Crystal & Space group & Functional & Volume [Å³/atom] & experimental value \\
\hline
Cd$_3$O$_{14}$Sb$_5$ & R$\bar{3}$m, No. 166 & r2SCAN & 12.9 & - \\
Co$_3$Hf$_2$Si$_4$ & Cmce, No. 64 & r2SCAN & 13.0 & - \\
CsHfO2F & Pmma & r²SCAN+rVV10 & 15.5 & - \\
ReRu$_3$Ta$_4$ & R$\bar{3}$m, No. 166 & PBE & 16.1 & - \\
ClMnS$_2$Sb & Pnma, No. 62 & PBE & 22.6 & - \\
CoSeO3·H2O & P2_1, #4 & r²SCAN+U & 11.7 & - \\
ClFeO & P4/nmm, No. 129 & r²SCAN+U+rVV10 & 19.2 & ClFeO (Pmmn): volume 16.47 Å³/atom (diffraction) \\
LaMoO$_6$Sb & P$\bar{4}$2$_1$m, No. 113 & r²SCAN+D4 & 15.5 & - \\
NaCl-type NNp & - & r2SCAN & 15.3 & - \\
ISY & Pmmn, No. 59 & r²SCAN+rVV10 & 34.0 & - \\
LiS$_4$V$_2$ & C2/m, No. 12 & r2SCAN & 17.2 & - \\
rock-salt CdTe & Fm$\bar{3}$m, No. 225 & HSE06 & 28.0 & CdTe (F-43m): volume 34.01 Å³/atom (diffraction) \\
Ni$_2$SnYb & Fm$\bar{3}$m, No. 225 & r2SCAN & 16.3 & volume 16.04 Å³/atom (diffraction) \\
ordered TaW$_{0.5}$Mo$_{1.5}$P & C2, No. 5 & PBEsol & 14.8 & - \\
Hg$_2$O$_6$RhTa & R3, No. 146 & r2SCAN & 13.2 & - \\
CoGaRh$_2$ & Fm$\bar{3}$m, No. 225 & r2SCAN & 13.1 & - \\